Crystal  Space group  System  Functional  Remark  Result  measured
tetragonal monocalcium ferrite (CaFe$_{2}$O$_{4}$)  I4$_{1}$/amd  -  PET-OMat-S (machine-learned potential)  doubtful: it relaxed to a cell whose proportions differ from the given one's by over 8%  bulk modulus B 141 GPa  CaFe2O4 (Pnma): bulk modulus 181 GPa (synchrotron powder diffraction in a diamond anvil cell)
V2MoRu  Fm-3m  at 1.5 GPa  WC  -  density of states within about 0.2 eV of the Fermi energy 0.538 states/eV per atom  -